Computed values

r2SCAN meta-GGA gives CaC2 in C2/m a V/N of 16.2 Å3/atom. In experiments on CaC2 (P-1), the volume is 16.32 Å³/atom (diffraction).
r2SCAN meta-GGA gives NaTi2O4 in Imma a V/N of 11.3 Å3/atom. As measured, NaTi2O4 (Pnma) has a volume of 10.51 Å³/atom (diffraction).
r2SCAN+D4 predicts that Si3(NH3)Cl11N in P1 has a ΔH_f of -1.09 eV per atom.
r2SCAN+U+rVV10 gives PbFeBr4 in C2/m a ΔH_f of -0.89 eV per atom.
r2SCAN meta-GGA gives Cr3MoSe6 in R-3 a D_calc of 5.86 g/cm³, a formation energy with respect to competing phases of 78 meV atom⁻¹ and a cohesive energy of 3.85 eV per atom.
r2SCAN meta-GGA gives AgRuO3 in R-3c a maximum on-site magnetic moment of 1.35 μB, a saturation magnetization of 0.00 T and an energy of the lowest non-ferromagnetic order relative to the ferromagnetic state of -138 meV per magnetic atom.
r2SCAN meta-GGA predicts that Li2UPd2 in I4/mmm has a V/N of 17.3 Å3/atom.
r2SCAN+rVV10 gives CuBC4N4 in P-43m a V/N of 15.5 Å3/atom.
r2SCAN meta-GGA predicts that Ba2SrPb2O7 in Pca2_1 has a r2SCAN electronic dielectric constant of 5.25.
HSE06 hybrid DFT gives Cu2ZnTiS4 in I-4 a magnetic moment per atom of 0.00 μB/atom.
AFQMC on cohesion (with the RPA's size correction) gives gamma-CuBr in F-43m an auxiliary-field QMC cohesive energy E_coh of 3.00 eV per atom and a correlation share of E_coh of 43 %. When CuBr (F-43m) is measured, the cohesive energy is 132.8 kcal/mol.
GGA-PBE predicts that LaRhSi in P2_13 has a V/N of 21.9 Å3/atom.
r2SCAN meta-GGA gives NaPdSn in I-42m a magnetic moment per atom of 0.00 μB/atom.
r2SCAN meta-GGA predicts that VNiB2 in Pnma has a B_0 of 277 GPa.
r2SCAN meta-GGA predicts that KNp2Se6 in Immm has a calculated band gap of 0.00 eV.
GGA-PBE predicts that NdB4 in P4/mbm (remark: 4f moments left out) has a magnetic moment per atom of 0.00 μB/atom.